Compound  Symmetry  System  Functional  Remark  Result  lab value
CN|Si1Ge1|H at +0.15% strain with 15×10¹² electrons per cm²  -  -  VASP (PBE, rigid bands)  -  Stark shift of the gap -31 meV; gate voltage -1.71 V; capacitance-equivalent thickness 1.73 nm  -
rock-salt vanadium monohydride(110) slab  -  -  DFT-r2SCAN  -  work function 4.23 eV  -
ZnTe, doped with 10^17.9 cm⁻³ P, grown at 750 °C with anion share 0.45  -  -  Ours   (r2SCAN)  an upper limit  log10 of the compensating charge per cm³ 12  -
orthorhombic lanthanum tantalum oxynitride  Fmmm  -  DFT-HSE06  -  calculated least direct gap 1.69 eV  LaTaON2 (alloy, Imma): band gap = 2.0 eV (optical measurement)
EuNiIn2  Cmcm  -  DFT-r2SCAN  -  largest atomic moment 6.78 μB; magnetisation 0.93 T; size of the spin polarisation at Fermi level 47 %; lead of parallel spins over the best other order 12 meV per magnetic atom  -
GaN, doped with 10^15 cm⁻³ Mg and 10^19 cm⁻³ In, grown at 860 °C with anion share 1 and 10^0 bar of hydrogen, annealed at 850 °C  -  -  VASP (PBEsol with hybrid band edges)  hydrogen from H2 or its compound with the anion, whichever gives it the lower chemical potential  acceptor level 0.529 eV  -
Ba2Pd2H  Amm2  (001) surface  DFT-r2SCAN  -  surface energy 0.37 J/m²  -
cubic aluminium antimonide  F-43m  -  DFT-HSE06  -  calculated least direct gap 2.31 eV  smallest direct gap = 2.2 eV
tetragonal Li3Mg2SbTe2  I-4m2  hydrogen in an interstitial position (H_i)  r2SCAN, against HSE06's band edges  -  defect's donor level, below the conduction-band bottom 1.43 eV; defect's acceptor level, above the valence-band top 1.14 eV; defect's deepest level, from the nearer band edge 1.14 eV  -
hexagonal stannic sulfide  P6_3/mmc  -  DFT-HSE06  -  calculated least direct gap 2.53 eV  SnS2 (CdI2 type (C6), P-3m1): smallest direct gap = 2.88 eV (direct transition, optical absorption)
FeSi-type PtGa  -  -  DFT-r2SCAN  -  volume 14.9 Å³ per atom  -
BN: monolayer hexagonal BN with 2 C and 2 O added, structure 59882c  -  -  Ours   (PBEsol)  -  energy from the start 1.82 eV  -
rhombohedral ScAl(BO3)2  R-3  -  DFT-r2SCAN  -  volume 8.9 Å³ per atom  -
Li2BaPbS4  I-42m  (100) surface  band alignment in G0W0 (on r2SCAN's bands)  -  ionisation energy by G0W0 7.57 eV; electron affinity by G0W0 at the most stable face 4.64 eV  -
rhombohedral sodium azide  -  -  HSE06+D3  -  volume 14.1 Å³ per atom  -
MgMo6S8  R-3  -  DFT-r2SCAN  -  density 5.20 g/cm³; cohesive energy 4.83 eV/atom; states at Fermi level 0.606 per eV per atom  -